First-principles data

crystal; symmetry; case; functional; remark; result; expt.
ZrTiO4; C2/m; -; DFT-PBEsol; -; cell volume per atom 13 Å3/atom; -
YSc2In2N5; R-3m; -; DFT (LDA); -; "calculated maximum bandgap in the neighbourhood of the Fermi energy 1.221 eV; calculated ε(lowest unoccupied) − ε(highest occupied) 1.221 eV"; -
trigonal Si6SnGe5; No. 157; -; SevenNet-l3i5 (machine-learned potential); -; B_0 63 GPa; -
orthorhombic NiMnF4; No. 65; -; DFT-PBEsol; -; maximum local spin moment 4.423 μ_B; -
InGaPAs; P3m1; neutral In vacancy (next to 4 As), 32-atom cell, from the pure elements; r2SCAN+rVV10; doubtful: it includes the strain energy of another functional's geometry; ΔE_f 2.7 eV; -
triclinic TiGeSi2N4O2; No. 1; -; DFT (r2SCAN); doubtful: it includes the strain energy of another functional's geometry; E_form -1.6 eV atom⁻¹; -
wurtzite CdS; -; -; DFT-PBE; -; cell volume per atom 26 Å3/atom; volume = 25.12 Å³/atom (diffraction)
monoclinic Ga5AlAs6(010) surface; No. 8; t_film = 12.2 Å; HSE06@PBE; -; calculated bandgap 1.6 eV; -